Calculated properties

Q: What does r2SCAN give for a (110)-oriented Fe1 Ta5 surface [#123] (d_slab = 6.7 Å)?
A: The theoretical E_gap is 0.00 eV.

Q: What does HSE06 give for the (010) surface of BiNbO4 [C2/c] (11.2 Å film)?
A: The theoretical E_gap is 3.91 eV.
Experiment gives bulk BiNbO4 (Pnna) a band gap of 3.08 eV (powder, diffuse reflectance).

Task: estimate the HISS result for a (100)-oriented La1 Mg1 N1 O1 surface [#29] (d_slab = 5.7 Å).
Answer: theoretical E_gap 2.77 eV

Q: What does HSE06 give for a (100)-oriented Au8 In1 surface [#12] (d_slab = 12.9 Å)?
A: The theoretical E_gap is 0.00 eV.

Q: What does TASK give for Li1 Lu1 S1 Te1 [#156]?
A: The theoretical E_gap is 2.91 eV.

Task: estimate the rev-vdW-DF2 result for a (100)-oriented Hf1 O4 W1 surface [#65] (d_slab = 13.5 Å).
Answer: theoretical E_gap 0.00 eV

Task: estimate the rSCAN result for Ba1 O1 S2 [#41].
Answer: theoretical E_gap 1.37 eV

Task: estimate the sX-LDA result for a (010)-oriented laurionite-type HPbOI surface (d_slab = 6.3 Å).
Answer: theoretical E_gap 3.38 eV

Q: What does HSE06 give for Mg2Cd3Te5 [Imm2]?
A: The theoretical E_gap is 2.14 eV.
In experiments on Cd0.6Mg0.4Te (alloy, F-43m), the band gap is 2.35 eV (film, 5 K).

Q: What does HSE06+D3 give for Hf2 Pt2 S3 Se5 [#8]?
A: The theoretical E_gap is 1.21 eV.

Task: estimate the PBEsol+DMFT result for a (11-20)-oriented Ge1 Mo1 O2 surface [#166] (d_slab = 4.2 Å).
Answer: theoretical E_gap 0.00 eV

Task: estimate the GW (G₀W₀@PBEsol) result for ordered ZnTe0.6Se0.4 [#5].
Answer: theoretical E_gap 2.25 eV